{"compound": "Sr2CdSb2", "space_group": "Cmc2_1", "method": "mBEEF", "V/N [Å3/atom]": 34.4}
{"compound": "ZnP2", "space_group": "I4122", "experiment": "ZnP2 (P43212): volume 19.82 Å³/atom (diffraction)", "method": "DFT-PBEsol", "V/N [Å3/atom]": 17.9}
{"compound": "BeZnCd2S2Se2", "space_group": "Pm", "method": "PET-OMAD-S (machine-learned potential)", "V/N [Å3/atom]": 21.9}
{"compound": "Pt2Co3", "space_group": "R-3m", "method": "DFT-HSE06", "V/N [Å3/atom]": 13.7}
{"compound": "ZnPSe2S", "space_group": "P-1", "method": "r2SCAN+D3(BJ)", "V/N [Å3/atom]": 21.7}
{"compound": "W5MoSi2", "space_group": "P-4m2", "method": "DFT-PBEsol", "V/N [Å3/atom]": 14.6}
{"compound": "Ti4ZnInN2", "space_group": "P-6m2", "system": "-1% uniaxial deformation along [1-100]", "method": "DFT-HSE06", "V/N [Å3/atom]": 13.5}
{"compound": "ScY2AlN4", "space_group": "P2/m", "method": "DFT-r2SCAN", "V/N [Å3/atom]": 12.3}